- BaPbSO6 in P312: HSE06 hybrid DFT softest optical mode frequency at q = 0 (negative if unstable) 87.31 cm-1
- Hf3ZrCN3 in Pmmm: MACE-MPA-0 (machine-learned potential) softest optical mode frequency at q = 0 (negative if unstable) 104.6 cm-1
- 3R-MoS₂, +1% uniaxial deformation along [11̄00]: r²SCAN+D3(BJ) (remark: without LO-TO splitting) highest Γ-point phonon frequency 469 cm-1 [experimental value: unstrained MoS2 (P63/mmc): highest zone-centre phonon = 470 cm⁻¹ (300 K, infrared reflectivity)]
- In₇N₃Sb₄ in R3, at 2 GPa: GGA-PBEsol softest optical mode frequency at q = 0 (negative if unstable) 36.58 cm-1
- Cd₂InBiO₆ in R3: MACE-MPA-0 (machine-learned potential) (remark: without LO-TO splitting) highest Γ-point phonon frequency 584 cm-1
- VCo₃ in Pm3̄m: SevenNet-0 (machine-learned potential) softest optical mode frequency at q = 0 (negative if unstable) 101.9 cm-1
- PbBiO2F in P21/m, -1.5% uniaxial strain along [001]: r2SCAN meta-GGA atomic volume 18.2 A^3/atom
- Sn7C3 in Imm2: PET-OMat-S (machine-learned potential) (remark: doubtful: the cell is unstable against strain in DFT) incompressibility 50 GPa
- Sr₂Fe₂OS₂Cl₂ in I4/mmm, +2% [001] uniaxial strain, lateral dimensions fixed: v2-sregTM net spin moment 0.89 μB per atom
- LaAg₄Si₂ in I4/mmm: PET-OMat-S (machine-learned potential) E_form -0.02 eV/atom
- BaSr₂CaSe₄ in Cmmm, (010)-plane biaxial strain: -0.75%: TPSSh calculated bandgap 2.67 eV
- SrAuAs in P6₃/mmc: HSE06 hybrid DFT calculated bandgap 0.00 eV
- GaAl₂PSb₂ in P3m1: MVS calculated minimum vertical band gap 0.537 eV
- Li3N in Pm-3m, +2% uniaxial strain along [001]: r2SCAN meta-GGA calculated minimum vertical band gap 1.968 eV
- CsTaAs2 in I-42d: DFT-LDA atomic volume 35.5 A^3/atom
- fluorite-type SrCl₂ in Fm3̄m, -2.4% uniaxial deformation along [110]: DFT-LDA calculated bandgap 4.90 eV [experimental value: unstrained SrCl2 (Fm-3m): band gap = 7.5 eV]